Computed values

| Crystal | Symmetry | Case | Functional | Remark | Bulk modulus [GPa] | measured |
|---|---|---|---|---|---|---|
| C2HfMo2Si | P3m1 | - | MACE-MPA-0 (machine-learned potential) | - | 195 | - |
| FeIr3 | Pm-3m | - | PET-OMat-S (machine-learned potential) | not the ground state | 149 | - |
| BiKO6Zr2 | C2/m | - | MACE-MPA-0 (machine-learned potential) | - | 87 | - |
| Cu2InO4Sc | P-3m1 | - | MACE-MPA-0 (machine-learned potential) | - | 123 | - |
| Cd2SeTe | P3m1 | - | PBEsol | - | 46 | - |
| Al2InP3 | P3m1 | - | r2SCAN | - | 83 | - |
| PW | I4_1md | - | PBE | - | 242 | - |
| RuNiCuAl | P4mm | - | SevenNet-0 (machine-learned potential) | doubtful: it relaxed to a cell whose proportions differ from the given one's by over 8% | 177 | - |
| N3Nb2Ti | P-3m1 | - | MACE-MPA-0 (machine-learned potential) | - | 299 | - |
| Ca6N2PSb | P4/mmm | - | PET-OMat-S (machine-learned potential) | - | 58 | - |
| Ti2RhAl3 | Pmm2 | - | MACE-MPA-0 (machine-learned potential) | - | 138 | - |
| rock-salt TiN | Fm-3m | - | CHGNet 0.3.0 (machine-learned potential) | - | 252 | bulk modulus = 318 GPa (rock-salt) |
| CuAu-ordered GaInSb2 | - | - | LDA | - | 50 | - |
| GaInN4Y2 | P2/m | - | PBEsol | - | 177 | - |
| Mo2Ti | I4/mmm | - | PET-OMAD-S (machine-learned potential) | - | 191 | - |
| C5Si4Sn | R3m | - | PET-OMAD-S (machine-learned potential) | - | 191 | - |
| S8Sn3Zr | P-3m1 | on the lattice of ZrSn3Se8 | rVV10 | - | 13 | - |
| B2 GaRu | Pm-3m | - | PBEsol | - | 231 | - |
| Cl8ScV | P2 | - | SevenNet-l3i5+D3(BJ) (machine-learned potential) | - | 11 | - |
| alpha-PbO2-type SnO2 | Pbcn | - | PBEsol | - | 183 | bulk modulus = 208 GPa (powder, X-ray diffraction in a diamond anvil cell) |
| Ba2SrZr3O9 | P4/mmm | - | MACE-MPA-0 (machine-learned potential) | - | 152 | - |
| Ba2Hf3O9Sr | P4/mmm | - | MACE-MPA-0 (machine-learned potential) | - | 161 | - |
| zinc-blende AsGa | - | - | r²SCAN+D4 | - | 75 | bulk modulus = 75 GPa (cubic) |
| Al4AsP3 | Pm | - | r2SCAN | - | 87 | - |
| Fe6NiPt | P4/mmm | - | EAM (force field) | doubtful: it relaxed to a cell whose proportions differ from the given one's by over 8% | 193 | - |
| CdNaO2 | P4/mmm | - | PBEsol | - | 102 | - |
| galena (PbS) | Fm-3m | - | SevenNet-0 (machine-learned potential) | - | 50 | bulk modulus = 52.9 GPa |
| Mn2ReSn | Fm-3m | - | PET-OMat-S (machine-learned potential) | - | 226 | - |
| rock-salt CTi | - | - | PBE | - | 252 | bulk modulus = 242 GPa (NaCl structure, from elastic constants) |
| C4Si3Ti | P3m1 | - | SevenNet-0 (machine-learned potential) | - | 201 | - |
| MgCd2Se3 | P63mc | - | PET-OMAD-S+D3(BJ) (machine-learned potential) | - | 53 | - |
| C2GeO6 | C2 | - | PBE | - | 121 | - |